DFT results

When LaBa2KF8 (No. 139) is calculated with Boltzmann equation in r²SCAN, the share of the lattice thermal conductivity that is tunnelling between modes at 300 K by the Boltzmann equation in r2SCAN is 7.00 %, the ratio of the best direction's lattice thermal conductivity to the worst's at 300 K by the Boltzmann equation in r2SCAN is 1.35, the lattice thermal conductivity in its worst direction at 300 K by the Boltzmann equation in r2SCAN is 3.05 W/(m K), the mean width of the phonons, as a share of their frequency, at 300 K by the Boltzmann equation in r2SCAN is 3.40 % and the mean lattice thermal conductivity in r2SCAN at 300 K is 3.41 W/(m K).

When PrNaO2 (No. 141) is calculated with a model fitted to full electron-phonon transport (PBEsol, on bands fitted to HSE06's), the best power factor with electrons, as a mean over directions, by a model fitted to full matrix elements is 2.5 μW/(cm K²).

When Mn4H7 (No. 11) is calculated with r²SCAN+rVV10, the net moment is 0.00 μB/atom.

We ran AMSET without the carriers' screening of phonons (r²SCAN's bands fitted to HSE06's, with spin-orbit coupling) on ZnBa2Sb2 (No. 72) and found that its mobility of holes at 600 K by AMSET is 21 cm²/(V s), its peak power factor with holes at 600 K by AMSET is 9.4 μW/(cm K²), its Seebeck coefficient with 10¹⁹ holes per cm³ at 600 K by AMSET is 359 μV/K, its peak figure of merit with holes at 600 K for an assumed lattice is 0.41, its mobility of holes at 600 K by AMSET along the second-best axis is 21 cm²/(V s) and its rate at which polar phonons scatter holes in the pure crystal at 600 K is 156.1 per ps.

We ran r2SCAN on AlGa3Ca3 (No. 44) and found that its energy of formation is -0.49 eV/atom.

When KGaSb4 (Pnma) is calculated with r2SCAN, the density is 4.92 g/cm³, the energy above competing phases is -45 meV/atom and the cohesive energy is 2.63 eV/atom.

We ran strained cells' stresses (r²SCAN) on ZrCu2Sr2S5 (No. 12) and found that its longitudinal modulus, as AMSET was given it is 108 GPa.

We ran HSE06 on ZrSnSe4 (P-3m1) and found that its calculated least direct gap is 1.65 eV.

When Ca2BiO6As (No. 36) is calculated with HSE06, on the structure from r²SCAN, of the electrons alone, at long wavelengths, the birefringence in HSE06 is 0.129 and the refractive index in HSE06 is 1.842.

We ran r²SCAN+rVV10 on NiAs-type MgTe (P63/mmc) and found that its volume is 26.0 Å³/atom. When MgTe (P63mc) is measured, the volume is 32.42 Å³/atom (diffraction).

We ran r²SCAN+DMFT at 600 K with a fixed double counting, paramagnetic, from the conductivity under 0.5 eV on Ni7Fe5 (No. 123) (double counting: fixed, bands: r2scan, kelvin: 600, wavelength: 5000) and found that its plasma energy of the conductivity under 0.5 eV by DMFT is 5.22 eV.

When VNb8(001) surface (No. 139) is calculated with r2SCAN, the surface energy is 2.44 J/m2.

When ZrBa4N4 (No. 2) is calculated with r2SCAN, the energy of formation is -1.01 eV/atom.

We ran HSE06, intrinsic part, bands filled at 300 K on WC-type ZrTe and found that its spin Hall conductivity in HSE06 is -203 ħ/e S/cm and its spin Hall conductivity in HSE06 with the spin along its own flow is 58 ħ/e S/cm.

When AlTlF4 (No. 123) is calculated with r²SCAN+rVV10, the largest acousto-optic figure of merit for longitudinal sound is 3.86 10⁻¹⁵ s³/kg, the largest Brillouin figure n⁷p²/ρv is 79.7 10⁻⁹ m² s/kg, the change of the mean refractive index with pressure is 6.01 10⁻³ per GPa and the largest stress-optic coefficient is 4.26 per TPa.

When Ca4GdSe5 (I4/mmm) is calculated with r2SCAN, the energy of formation is -2.25 eV/atom.

We ran HSE06 with spin-orbit coupling, on the junction's k-mesh on orthorhombic SiP2 (No. 55) and found that its calculated band gap of the junction's crystal, with spin-orbit coupling is 1.88 eV.

When the (001) surface of ErNi2P2 (I4/mmm) (no spin) is calculated with r2SCAN, the work function is 2.88 eV.

When Zn3LuP3 (No. 194) is calculated with HSE06, the calculated band gap is 0.91 eV.

We ran r²SCAN+rVV10 on Ta2ThO7(401) surface (No. 12) and found that its surface energy is 1.18 J/m2.

We ran r2SCAN on GaCo8Hf3 (No. 160) and found that its density is 11.25 g/cm³, its energy above competing phases is 58 meV/atom, its cohesive energy is 5.23 eV/atom and its states at Fermi level is 0.87 per eV per atom.

When SnMnCaO4 (No. 26) is calculated with HSE06, the largest atomic moment is 4.28 μB, the magnetisation is 0.00 T and the lead of parallel spins over the best other order is -30 meV per magnetic atom.

We ran the Boltzmann equation for a metal (on r²SCAN's electron-phonon coupling, with PBEsol's spin-orbit correction) on Au4MgSc3 (No. 166) and found that its mean free path of electrons at 300 K in r2SCAN, with any correction for spin-orbit coupling is 3.5 nm, its phonon-limited resistivity at 300 K in r2SCAN, with any correction for spin-orbit coupling is 46.67 μΩ cm, its resistivity at 300 K of a square wire 8 nm wide in r2SCAN, with any correction for spin-orbit coupling is 58.4 μΩ cm, its Drude lifetime of the electrons at 300 K is 5.86 fs, its ratio of the highest to the lowest resistivity by direction in r2SCAN, with any correction for spin-orbit coupling is 1.44 and its phonon-limited resistivity at 300 K along the best direction in r2SCAN, with any correction for spin-orbit coupling is 41.93 μΩ cm.

We ran phonons alone in r²SCAN, at 300 K on Sc8N5 (No. 166) and found that its mean free path of electrons at 300 K in r2SCAN, with any correction for spin-orbit coupling is 6.4 nm and its phonon-limited resistivity at 300 K is 34.92 μΩ cm.

We ran r2SCAN on Ag5Ca2 (No. 72) and found that its shear modulus is 18 GPa and its Young's modulus is 49 GPa.

We ran Boltzmann equation in the hybrid HSE06 on EuF2 (No. 225) (temperature: 300) (remark: without scattering by spins) and found that its mean lattice thermal conductivity at 300 K by the Boltzmann equation in HSE06 is 5.02 W/(m K), its lattice thermal conductivity in its worst direction at 300 K by the Boltzmann equation in HSE06 is 5.02 W/(m K) and its ratio of the best direction's lattice thermal conductivity to the worst's at 300 K by the Boltzmann equation in HSE06 is 1.00.

We ran r²SCAN, with independent particles on pyroxene-type GaBiO3 (gap: own) and found that its highest principal long-wave refractive index is 2.26 and its energy of the single oscillator that stands for its dispersion is 6.6 eV.

We ran r2SCAN on V6GeSi(210) surface (No. 200) and found that its surface energy is 2.42 J/m2.

When alpha-Li2O is calculated with HSE06 (remark: without LO-TO splitting), the top optical phonon is 542 cm-1. As measured, Li2O (Fm-3m) has a highest zone-centre phonon of 520 cm⁻¹ (antifluorite, powder, Raman spectroscopy).

We ran r²SCAN+U on triclinic V2NiO6 and found that its volume is 10.9 Å³/atom. Measurements on V2NiO6 (P-1) find a volume of 10.88 Å³/atom (diffraction).

We ran r2SCAN on Li3KTe2 (No. 12) and found that its calculated band gap is 2.88 eV.

When Mn4Zr3Ge4 (No. 71) is calculated with r2SCAN, the net moment is 0.00 μB/atom.